DFT results

When LaRu3GeSi [P6/mmm] is calculated with GGA-PBEsol, the density is 8.985 g/cm³, the mean distance to the nearest neighbour is 2.559 Å, the lattice constant a is 5.610 Å and the lattice constant c is 7.362 Å.
When a nanosheet of MoO6W (uniaxial ε = +2.4% along the shortest lattice translation) is calculated with GGA-PBE, the calculated band gap is 1.02 eV.
When ZrTiO4 [C2/m] (-1% biaxial strain in the (001) plane) is calculated with GGA-PBE, the calculated smallest direct gap is 2.908 eV. Measurements on unstrained ZrTiO4 (alloy, Pbcn) find a band gap of 3.65 eV (diffuse reflectance at room temperature).
We ran LDA on tetragonal HfO6SnSr2 [#83] (at the lattice parameters of Sr2HfPbO6) and found that its calculated band gap is 2.65 eV.
When orthorhombic F3ISn2 [#63] (uniaxially strained by -0.5% along [100]) is calculated with LDA, the hole mass (harmonic mean over directions) is 0.534 m_e, the energy relative to the unstrained cell is 0.133 meV/atom and the uniaxial stress, positive in tension is -0.406 GPa.
When monoclinic Bi4BrO4P [#12] is calculated with GGA-PBE, the formation energy is -0.87 eV/atom.
We ran PET-OMat-S (machine-learned potential) on tetragonal Ag2Au3Pt [#99] and found that its bulk modulus is 130 GPa.
When MoSeTe [P-6m2] is calculated with vdW-DF, the calculated smallest direct gap is 0.202 eV.
When monoclinic PtSi4Ti3 [#6] is calculated with MACE-MPA-0 (machine-learned potential), the volume is 14.6 Å³/atom.
When Sr2RuNbO6 [C2/m] is calculated with GGA-PBEsol, the density of states within about 0.2 eV of the Fermi level is 0.335 states/eV per atom, the spin polarisation near the Fermi level is -72.30 % and the largest spin moment on one atom is 0.747 μB.
When GaAlP2 [P-4m2] (+1% biaxial strain in the (001) plane) is calculated with GGA-PBE, the strain normal to the (001) plane is -0.915 %.
We ran rev-vdW-DF2 on tetragonal O6Pb2TiZr [#99] and found that its calculated smallest direct gap is 2.774 eV.